Simulation summary

* ordered AlP0.5As0.5 [P3m1], biaxially strained by +3.6% in the (0001) plane, cell otherwise fixed: LDA ΔE vs. the undeformed cell 31.89 meV atom⁻¹, mean in-plane normal stress in the tension-positive convention 6.221 GPa
* 2H-copper gallium oxide: PBE static dielectric constant κ 10.6
* Mn3FeCo12 [P4/mmm]: PET-OMat-S (machine-learned potential) lowest Γ-point phonon frequency excluding acoustic modes (imaginary reported as negative) 110.3 1/cm
* potassium tetrafluorogallate [I4/mcm]: PBE enthalpy of formation -2.64 eV/atom
* HfPdSe4 [P2/m], biaxial ε_∥ = -3%, (100) plane: rev-vdW-DF2 DOS within ~0.2 eV of E_F 0.336 states/eV per atom, ΔE vs. the undeformed cell 11.62 meV atom⁻¹, mean in-plane normal stress in the tension-positive convention -2.521 GPa
* NdVO3 [Pm-3m]: MACE-MPA-0 (machine-learned potential) average volume per atom 12.2 Å³/atom; vs expt.: volume 11.77 Å³/atom (diffraction)
* ScB3O6 [C2]: PBE ρ 2.417 g/cm^3, average nearest-neighbor distance 1.445 angstrom, cell length a 6.101 angstrom, lattice parameter b 5.985 angstrom, c-axis lattice parameter 6.533 angstrom, cell angle beta (conventional cell) 92.80 degrees
* Y2ScTaO7 [Cmmm]: MACE-MPA-0 (machine-learned potential) K_0 152 GPa
* Ga2AlP2Sb [Imm2], biaxial ε_∥ = -2.25%, (001) plane: PBEsol ΔE vs. the undeformed cell 8.645 meV atom⁻¹, mean in-plane normal stress in the tension-positive convention -2.773 GPa
* Li5TaO5 [C2/m], -1.6% uniaxial strain parallel to [100]: PBE computed E_g^dir 3.841 eV
* CaY [Pm-3m]: PBE (remark: without LO-TO splitting) ω_max(Γ) 174 1/cm
* Ga2Al2SbAs3 [R3m], +1.5% biaxial strain in the (11-20) plane: GFN1-xTB (tight binding) ΔE vs. the undeformed cell 3.498 meV atom⁻¹, mean in-plane normal stress in the tension-positive convention 1.585 GPa
* PbSi2 [P3m1]: r2SCAN DOS within ~0.2 eV of E_F 0.054 states/eV per atom, isotropic shear modulus μ (Hill approximation) 37.60 GPa, E_VRH 93.13 GPa, C11 112.4 GPa, C12 36.00 GPa, C13 27.81 GPa
* rock-salt tin antimonide, biaxial ε_∥ = +1%, (001) plane: PET-OMAD-S (machine-learned potential) average volume per atom 28.6 Å³/atom; vs expt.: unstrained SnSb (Fm-3m): volume 28.79 Å³/atom (diffraction)
* MgCdZnO3 [Cm], +1.5% biaxial strain in the (001) plane: PBE largest Zn–ligand distance in the first coordination shell 2.058 angstrom, ε_zz (z normal to the (001) plane) -1.619 %
* ordered Si0.5Ge0.5 [P3m1], +1.2% uniaxial strain parallel to [11-20]: PBEsol (remark: without LO-TO splitting) ω_max(Γ) 476 1/cm; vs expt.: Si0.5Ge0.5 (diamond-type random alloy, Fd-3m): highest zone-centre phonon 490 cm⁻¹ (film, 300 K, Raman scattering)
* K2Sn2Se5 [C2/c], at 1.5 gigapascals: r2SCAN electron band mass 0.48 m_0
* ordered Sc0.5In0.5N [R-3m], biaxial ε_∥ = -1.2%, (0001) plane: WC ΔE vs. the undeformed cell 4.782 meV atom⁻¹, mean in-plane normal stress in the tension-positive convention -5.463 GPa
* zinc-blende Sn0.5Ge0.5, +1% uniaxial strain parallel to [111]: PBE DOS within ~0.2 eV of E_F 0.062 states/eV per atom, ΔE vs. the undeformed cell 0.632 meV atom⁻¹, uniaxial tensile stress (negative in compression) 0.770 GPa
* AlB5N6 [Cm], at 4 gigapascals: GFN1-xTB (tight binding) computed bandgap 3.61 eV
* Ta2NbCN2 [Cm], ordered Cm structure with 67% unlike-atom pairs: PBE average volume per atom 11.8 Å³/atom
* NbPCl [P-6m2]: PBE+D3(BJ) ρ 4.782 g/cm^3, average nearest-neighbor distance 2.498 angstrom, cell length a 3.256 angstrom, c-axis lattice parameter 24.11 angstrom, Cl-site bond length averaged over the 3 nearest neighbours 2.543 angstrom
* barium carbonate [P63/mmc]: HSE06@PBE computed E_g^dir 6.209 eV
* TbNi4Si [Cmmm]: PBE average volume per atom 13.7 Å³/atom